DFT results

Mo4 N6 Ti1 Zr1 (space group P-3m1, #164), under biaxial strain of +0.75% in the (0001) plane by PET-OMAD-S (machine-learned potential) -> volume per atom 10.2 Å3/atom
Al4 P3 Sb1 (space group R3m, #160) by DFT (PBEsol) -> volume per atom 22.4 Å3/atom
Ti3GeO8 (space group P3m1), -1% biaxial strain in the (11-20) plane by MACE-MPA-0 (machine-learned potential) (remark: doubtful: the cells may differ in a second way, such as a distortion that only some of them made, so their differences needn't come from the stated change) -> volume per atom 23.1 Å3/atom
Ag1 As3 (space group Pm-3m, #221) by PET-OMat-S (machine-learned potential) -> volume per atom 19.5 Å3/atom
Mg1 O5 Zn4 (space group I-4, #82) by rigid-ion Morse (force field) -> volume per atom 11.7 Å3/atom
As3 Ga4 P1 (space group P3m1, #156), under 4.5 GPa pressure by DFT (PBE) -> volume per atom 21.6 Å3/atom
Hg1 N2 Si1 (space group P3m1, #156), under 2.5 GPa pressure by DFT (r2SCAN) -> volume per atom 12.1 Å3/atom
Hf1 N5 Ti2 Zr2 (space group R-3m, #166) by PET-OMAD-S (machine-learned potential) -> volume per atom 10.7 Å3/atom
BaSrZrTiO6 (space group Pmm2), +1.5% biaxial strain in the (001) plane by MACE-MPA-0 (machine-learned potential) -> volume per atom 14.4 Å3/atom
Ag1 La1 O2 (space group P-6m2, #187), under biaxial strain of -3% in the (0001) plane by DFT (PBEsol) -> volume per atom 17.0 Å3/atom
Ge3N4 (space group I-43d) by TPSS -> volume per atom 11.8 Å3/atom
HfGeSi2O8 (space group Imm2) by DFT (PBEsol) -> volume per atom 9.5 Å3/atom
O9 Pb3 Ti2 Zr1 (space group Pmm2, #25), under biaxial strain of +1.5% in the (100) plane by PET-OMat-S+D3(BJ) (machine-learned potential) -> volume per atom 13.8 Å3/atom
HfSiO4 (space group Cmmm), -1.5% uniaxial strain along [001] by PET-OMat-S (machine-learned potential) -> volume per atom 10.3 Å3/atom [measured: unstrained HfSiO4 (I41/amd): volume 10.73 Å³/atom (diffraction)]
Ba3 Ge1 O5 (space group I4/mcm, #140), under biaxial strain of +0.5% in the (001) plane by rigid-ion Morse (force field) -> volume per atom 17.7 Å3/atom
mercurous oxide (space group Pn-3m, #224), under 0.5 GPa pressure by MACE-MPA-0 (machine-learned potential) -> volume per atom 24.3 Å3/atom